We ran DFT-r2SCAN on HfPt2 [Cmcm] and found that its density of states within about 0.2 eV of the Fermi level is 0.539 states/eV per atom, its Drude plasma energy (mean over directions) is 4.387 eV and its resistivity times mean free path, ρλ (mean over directions) is 13.57 10⁻¹⁶ Ω m². When LaNiO3 [Imma] (+0.75% shear strain between [010] and [001]) is calculated with AM05, the density of states within about 0.2 eV of the Fermi level is 0.389 states/eV per atom. We ran DFT-PBEsol on MgZrCu4 [F-43m] and found that its density of states within about 0.2 eV of the Fermi level is 0.442 states/eV per atom, its shear modulus (Hill average) is 63.20 GPa, its Young's modulus (Hill average) is 163.4 GPa, its elastic constant C11 is 196.4 GPa, its elastic constant C12 is 98.63 GPa and its elastic constant C44 is 75.02 GPa. We ran DFT-PBEsol on Cr2Sn [I4/mmm] and found that its density of states within about 0.2 eV of the Fermi level is 0.838 states/eV per atom, its mean Fermi velocity is 3.219 10⁵ m/s, its shear modulus (Hill average) is 89.12 GPa, its Young's modulus (Hill average) is 231.6 GPa, its elastic constant C11 is 317.7 GPa and its elastic constant C12 is 111.3 GPa. We ran DFT-PBEsol on TiTaCoAl5 [P4/mmm] (remark: not the ground state) and found that its density of states within about 0.2 eV of the Fermi level is 0.783 states/eV per atom, its spin polarisation near the Fermi level is -10.11 %, its shear modulus (Hill average) is 76.50 GPa, its Young's modulus (Hill average) is 190.5 GPa, its elastic constant C11 is 194.3 GPa and its elastic constant C12 is 112.5 GPa. We ran HSEsol on RuIr [P4/nmm] and found that its density of states within about 0.2 eV of the Fermi level is 0.712 states/eV per atom and its mean Fermi velocity is 7.806 10⁵ m/s. When ordered Sn0.25Ge0.125Si0.625 [P3m1] (+1.6% biaxial strain parallel to (0001)) is calculated with DFT-PBEsol (remark: doubtful: the average over energy may be far from the value at the Fermi level itself, and can even change the other way), the density of states within about 0.2 eV of the Fermi level is 0.102 states/eV per atom. When Mg3TaIr4 [P4/mmm] is calculated with DFT-PBEsol, the density of states within about 0.2 eV of the Fermi level is 0.205 states/eV per atom, the shear modulus (Hill average) is 101.4 GPa, the Young's modulus (Hill average) is 258.4 GPa, the elastic constant C11 is 350.4 GPa, the elastic constant C12 is 94.81 GPa and the elastic constant C13 is 140.0 GPa. We ran r2SCAN-L on ordered Zr2BSn0.5Ge0.5 [P-6m2] (at the lattice parameters of Nb4B2SnGe) and found that its density of states within about 0.2 eV of the Fermi level is 0.401 states/eV per atom. When Mg5Cu3 [Cmmm] (on the lattice of Mg5Au3) is calculated with DFT-HSE06, the density of states within about 0.2 eV of the Fermi level is 0.296 states/eV per atom. When hexagonal MnCoGe [P63/mmc] is calculated with HSE03, the density of states within about 0.2 eV of the Fermi level is 0.347 states/eV per atom, the spin polarisation near the Fermi level is -21.26 % and the largest spin moment on one atom is 3.971 μB. When it is measured, the ordered moment is 2.4 μB (hexagonal Ni2In-type, for Mn, NMR). We ran DFT-r2SCAN on Au3Li [Pm-3m] (on the lattice of Au3Cu) and found that its density of states within about 0.2 eV of the Fermi level is 0.312 states/eV per atom, its mean Fermi velocity is 7.912 10⁵ m/s, its Drude plasma energy (mean over directions) is 6.632 eV and its resistivity times mean free path, ρλ (mean over directions) is 11.83 10⁻¹⁶ Ω m². When NiCu2Sn4 [C2/m] (ε_[001] = +2%, uniaxial) is calculated with DFT-PBEsol, the density of states within about 0.2 eV of the Fermi level is 0.369 states/eV per atom, the energy relative to the unstrained cell is 2.325 meV/atom and the uniaxial stress, positive in tension is 1.836 GPa. When YPdP [P63/mmc] (+2% biaxial strain parallel to (0001)) is calculated with DFT (LDA) (remark: doubtful: the average over energy may be far from the value at the Fermi level itself, and can even change the other way), the density of states within about 0.2 eV of the Fermi level is 0.355 states/eV per atom. When ScInBiO2 [I4mm] (+1.2% biaxial strain parallel to (001)) is calculated with DFT-HSE06, the density of states within about 0.2 eV of the Fermi level is 0.167 states/eV per atom, the energy relative to the unstrained cell is 3.289 meV/atom and the mean in-plane stress, positive in tension is 2.336 GPa. When ordered Ge0.8Sn0.2 [R3m] is calculated with optB88-vdW, the density of states within about 0.2 eV of the Fermi level is 0.073 states/eV per atom.